DFT results

According to r2SCAN, alpha-NiS in P63/mmc (+2.4% biaxial strain in the (11-20) plane) has a calculated band gap of 0.00 eV. When unstrained NiS (hexagonal NiAs-type, low-temperature phase, P63/mmc) is measured, the band gap is 0.15 eV (single crystal, optical reflectivity).
At the HSEsol level, Na3VO4 in No. 121 shows a calculated band gap of 5.55 eV.
According to PBE, GeSiO4 in Cmmm (+2% uniaxial strain along [010]) has a calculated band gap of 2.52 eV.
At the r2SCAN level, B2 CoAl (+4.5% uniaxial strain along [111], other dimensions held) shows a calculated band gap of 0.00 eV. As measured, unstrained CoAl (Pm-3m) has a band gap of 0 eV (metallic, no gap).
At the rSCAN level, LaLi2 in No. 191 shows a calculated band gap of 0.00 eV.
According to HSEsol, YInN2 in No. 156 (on the lattice of ScInN2) has a calculated band gap of 1.98 eV.
At the HSE03 level, InGaO3 II shows a calculated band gap of 3.04 eV. When InGaO3 (β-Ga2O3 type, C2/m) is measured, the band gap is 3.3 eV (approximate).
At the HSE06 level, ZrS2 in P42/nmc shows a calculated band gap of 1.62 eV. When ZrS2 (P-3m1) is measured, the band gap is 1.78 eV (single crystal, optical absorption).
At the r2SCAN level, HfZrSe4 in No. 164 shows a calculated band gap of 0.55 eV.
According to PBE0, CsRbGe2Cl6 in No. 6 has a calculated band gap of 5.41 eV.
According to HSE06@PBE, Na2AgInF6 in Fm-3m has a calculated band gap of 2.73 eV.
At the PBEsol+D3(BJ) level, anti-CdCl2-type Cs2O shows a calculated band gap of 1.42 eV. As measured, it has a band gap of 2.1 eV (n-type, approximate).
According to PBE+D3, MgPbO2 in P4/nmm (-0.8% uniaxial strain along [001]) has a calculated band gap of 1.82 eV.
According to PBE, a sheet of HgSiCSe (+6% biaxial strain in its plane) has a calculated band gap of 0.00 eV.
According to HSE06@PBE, Li5AuCl6 in No. 12 has a calculated band gap of 4.36 eV.
According to PBE, berlinite AlPO4 in No. 154 (+2.25% shear strain between [0001] and [11-20]) has a calculated band gap of 5.59 eV. In experiments on unstrained AlPO4 (phase not stated), the optical gap is 8.1 eV.
According to r2SCAN, TiVMnFe in No. 99 has a calculated band gap of 0.00 eV.
At the TPSS level, RhCo6Ni in No. 6 shows a calculated band gap of 0.00 eV.
According to r2SCAN, HfVC in P3m1 has a calculated band gap of 0.00 eV.
According to r2SCAN, W2Mo2Ge3Si5 in Pm has a calculated band gap of 0.00 eV.
According to PBE, B31 NiSi (at 6 GPa) has a calculated band gap of 0.00 eV. As measured, NiSi (Pnma) at ambient pressure has a band gap of 0 eV (metallic, no gap).
According to LDA, monoclinic ZrO2 in P21/c (-1.5% biaxial strain in the (001) plane) has a calculated band gap of 3.53 eV. In the lab, unstrained ZrO2 (P21/c) shows a band gap of 5.5 eV.
At the AM05 level, RbH in No. 225 (on the lattice of KH) shows a calculated band gap of 2.62 eV.
According to PBE, InGaP2 in No. 8 (at 1 GPa) has a calculated band gap of 1.20 eV. Experimentally, Ga0.5In0.5P (alloy, F-43m) at ambient pressure has a band gap of 1.9 eV (298 K, direct, random alloy (disordered Ga/In)).